Within DFT (PBE), tetragonal Ba₃O₂Pb₂Sr₃ (P4̄m2) is found to have a length of lattice vector a of 5.401 Å and a cell parameter along the c axis of 10.75 Å.
Within PBE+D3(BJ), a mercury-for-gallium substitution (Hg_Ga) (next to 1 Ga and 3 Te) in hexagonal ordered GaTe₀.₅Se₀.₅ (P6̄m2) (1/16 substitution) is found to have a length of lattice vector a of 3.938 Å, a cell parameter along the c axis of 16.26 Å, a ⟨d⟩ from the doped site to its 4 NNs of 2.753 Å and an atomic volume change ΔΩ/Ω_0 of -0.326 %.
orthorhombic Au₂In₂SbSn (Pmm2) was studied in DFT (PBEsol), where its length of lattice vector a equals 4.666 Å, its lattice parameter b equals 4.692 Å and its cell parameter along the c axis equals 13.35 Å.
Ga substituting for Si (11-fold site) in Ni7Si4 (P-6m2) (8.33% Ga) was studied in DFT (PBEsol), where its length of lattice vector a equals 3.835 Å, its cell parameter along the c axis equals 9.700 Å, its ⟨d⟩ from the doped site to its 11 NNs equals 2.470 Å and its atomic volume change ΔΩ/Ω_0 equals 0.761 %.
An oxygen-for-fluorine substitution (O_F) (next to 1 Ba, 2 F and 2 Sr) in monoclinic BaF₂I₂Sr (P2₁/m) (1/8 substitution) was studied in DFT (PBEsol), where its length of lattice vector a equals 7.529 Å, its lattice parameter b equals 4.622 Å, its cell parameter along the c axis equals 11.79 Å, its ⟨d⟩ from the doped site to its 5 NNs equals 2.654 Å and its atomic volume change ΔΩ/Ω_0 equals -1.032 %.
Within DFT-LDA, Li2HfO3 (C2/m) is found to have a length of lattice vector a of 9.341 Å, a lattice parameter b of 4.123 Å, a cell parameter along the c axis of 3.150 Å and a conventional unit-cell parameter β of 90.19 deg.
Within DFT (PBEsol), Co substituting for Cu in NaCuO (I4/mmm) (1 in 12) is found to have a length of lattice vector a of 8.730 Å, a cell parameter along the c axis of 4.706 Å, a ⟨d⟩ from the doped site to its 2 NNs of 1.768 Å and an atomic volume change ΔΩ/Ω_0 of -0.149 %.
Within DFT (PBEsol), a lead-for-bismuth substitution (Pb_Bi) (4-fold site) in hexagonal Bi₃Pt₂ (P6₃/mmc) (4.17% Pb doping) is found to have a length of lattice vector a of 4.635 Å, a cell parameter along the c axis of 13.14 Å, a ⟨d⟩ from the doped site to its 4 NNs of 2.868 Å and an atomic volume change ΔΩ/Ω_0 of -0.117 %.
Measurements on SiO2 (C2221) find a = 5.034, b = 8.755, c = 8.212 Å (diffraction, on the paper's own axes). orthorhombic tridymite (SiO2) (C2221) was studied in DFT (PBE), where its length of lattice vector a equals 5.045 Å, its lattice parameter b equals 8.924 Å and its cell parameter along the c axis equals 8.379 Å.
Within DFT (PBE), cubic LiNaSe (F4̄3m) is found to have a length of lattice vector a of 6.493 Å, a density ρ of 2.643 g/cm³, an average distance from each atom to its closest neighbor of 2.811 Å and a minimum interatomic distance of 2.811 Å.
A boron-for-carbon substitution (B_C) in rhombohedral ordered Ta₀.₅Nb₀.₅C (R3̄m) (1/14 substitution) was studied in DFT (PBEsol), where its length of lattice vector a equals 3.150 Å, its cell parameter along the c axis equals 15.44 Å, its ⟨d⟩ from the doped site to its 6 NNs equals 2.246 Å and its atomic volume change ΔΩ/Ω_0 equals 0.565 %.
Within DFT (PBEsol), rhombohedral ordered In₀.₅Al₀.₅Sb (R3m) is found to have a length of lattice vector a of 4.485 Å and a cell parameter along the c axis of 21.96 Å.
An indium-for-cadmium substitution (In_Cd) in tetragonal cadmium diphosphide (CdP₂) (I4₁22) (1/8 substitution) was studied in DFT (PBEsol), where its length of lattice vector a equals 7.653 Å, its cell parameter along the c axis equals 4.505 Å, its ⟨d⟩ from the doped site to its 4 NNs equals 2.658 Å and its atomic volume change ΔΩ/Ω_0 equals 1.130 %.
cubic AgCdSb (F4̄3m) was studied in DFT (PBEsol), where its length of lattice vector a equals 6.552 Å, its density ρ equals 8.079 g/cm³, its average distance from each atom to its closest neighbor equals 2.837 Å and its minimum interatomic distance equals 2.837 Å.
Within r²SCAN+D3(BJ), PbSnI6 (R3) is found to have a length of lattice vector a of 7.629 Å, a cell parameter along the c axis of 20.14 Å, a density ρ of 5.335 g/cm³, an average distance from each atom to its closest neighbor of 2.931 Å and an average layer spacing d_avg of 6.713 Å.
A silver-for-palladium substitution (Ag_Pd) in monoclinic palladium selenate (PdSeO₄) (C2/c) (25% Ag doping) was studied in DFT (PBEsol), where its length of lattice vector a equals 8.029 Å, its lattice parameter b equals 6.081 Å, its cell parameter along the c axis equals 7.794 Å, its ⟨d⟩ from the doped site to its 4 NNs equals 2.144 Å and its atomic volume change ΔΩ/Ω_0 equals -0.670 %.